DFT results

PtS4Zr (P-1) was studied in LDA, where its calculated band gap equals 0.79 eV. Within HSE06, La2TiGaO6 (P4/mmm) (at 15 GPa) is found to have a calculated band gap of 0.00 eV. Fe2Ni3Ru3 (Pmmm) (ε_[010] = +1.2%, uniaxial) was studied in PBEsol, where its calculated band gap equals 0.00 eV. Within LDA, YInN2 (P4/nmm) is found to have a calculated band gap of 0.64 eV. Within PBE0@PBE, a sheet of gallium monotelluride (GaTe) is found to have a calculated band gap of 2.88 eV. Ga4TeSe3 (P-3m1) (+4.5% shear strain between [11-20] and [0001]) was studied in HSE06@PBE, where its calculated band gap equals 1.30 eV. tetragonal strontium titanium oxide (I4/mcm) was studied in PBE0, where its calculated band gap equals 4.17 eV. Experiment gives SrTiO3 (I4/mcm) a band gap of 3.22 eV (perovskite, single crystal, 8 K, photoluminescence). Within HSEsol, ScYO3 (R3c) is found to have a calculated band gap of 6.22 eV. As measured, ScYO3 (amorphous) has a band gap of 6.0 eV (film). Cu4Ga3InO8 (P-3m1) ((0001) plane strained biaxially by -3%) was studied in PBE, where its calculated band gap equals 0.46 eV. A sheet of GeS2Se2Sn was studied in HSE06, where its calculated band gap equals 1.16 eV. wurtzite Si0.5Ge0.5 (P63mc) was studied in r2SCAN, where its calculated band gap equals 0.66 eV. In the lab, Si0.5Ge0.5 (alloy, amorphous) shows an optical gap of 1.43 eV (film, hydrogenated a-Si,Ge:H, about 50 at.% Ge, magnetron sputtered, Tauc plot). Within PBEsol, C2N3Ti5 (C2/m) ((001) plane strained biaxially by +1%) is found to have a calculated band gap of 0.00 eV. Within vdW-DF-cx, a sheet of Bi2GeTe4 (in-plane strain: +2%, biaxial) is found to have a calculated band gap of 0.21 eV. BC8 carbon was studied in PBE+D3(BJ), where its calculated band gap equals 2.38 eV. Measurements on C (diamond, Fd-3m) find a band gap of 5.4 eV (300 K). Within GW (G0W0@PBE), lithium aluminum disulfide (LiAlS2) (P3m1) ((0001) plane strained biaxially by +1.5%) is found to have a calculated band gap of 3.17 eV. Within PBEsol, yttrium oxyselenide (Y2O2Se) (I4/mmm) is found to have a calculated band gap of 2.13 eV. O10Ta3V (Amm2) was studied in HSEsol, where its calculated band gap equals 3.29 eV. Within PBE+D3, ordered Sn0.5Ge0.25Si0.25 (Pm) (applied [010]–[100] shear of +2.4%) is found to have a calculated band gap of 0.00 eV. Within HSE06@PBE, KO3RbSn2 (R-3m) ((0001) plane strained biaxially by -0.5%) is found to have a calculated band gap of 1.60 eV. calcium carbonate (CaCO3) (Pnma) was studied in r2SCAN, where its calculated band gap equals 5.45 eV. Br2HfSr (P-3m1) was studied in PBEsol, where its calculated band gap equals 0.00 eV. lanthanum orthoniobate (LaNbO4) (P2/c) was studied in PBEsol, where its calculated band gap equals 3.36 eV. In the lab, LaNbO4 (monoclinic fergusonite, C2/c) shows a band gap of 4.35 eV (powder, UV-vis diffuse reflectance). Within HSE06@PBE, Ge4S2SeTe (Cm) is found to have a calculated band gap of 0.55 eV. ordered Sn0.5Si0.5C (I-42d) was studied in GW (G0W0@PBE), where its calculated band gap equals 1.89 eV.